{"formula": "tetragonal LiSrSeF", "sg": "P4/nmm", "xc": "HSE", "volume per atom [Å³/atom]": 19.1}
{"formula": "cubic SnLi4Sc", "sg": "F-43m", "xc": "r²SCAN", "volume per atom [Å³/atom]": 18.0}
{"formula": "monoclinic C12H16CdN2O8", "sg": "C2/m", "case": "6 GPa", "experiment": "C12H16CdN2O8 (C2/m) at ambient pressure: volume = 9.86 Å³/atom (293 K, diffraction)", "xc": "HSE06+D3(BJ)", "volume per atom [Å³/atom]": 7.9}
{"formula": "orthorhombic Co5Mn2Si", "sg": "Pbam", "xc": "GGA-PBEsol", "remark": "doubtful: it relaxed to a cell whose proportions differ from the given one's by over 8%", "volume per atom [Å³/atom]": 10.4}
{"formula": "MgSnSb2O8", "sg": "C2/m", "xc": "HSE", "volume per atom [Å³/atom]": 13.7}
{"formula": "Pb2Zn3S2Se3", "sg": "Imm2", "xc": "PET-OMat-S (machine-learned potential)", "volume per atom [Å³/atom]": 27.6}
{"formula": "monoclinic HfAl5N6", "sg": "C2/m", "xc": "GGA-PBEsol", "volume per atom [Å³/atom]": 8.9}
{"formula": "tetragonal Cd3ZnS4", "sg": "I-42m", "xc": "HSE", "volume per atom [Å³/atom]": 24.0}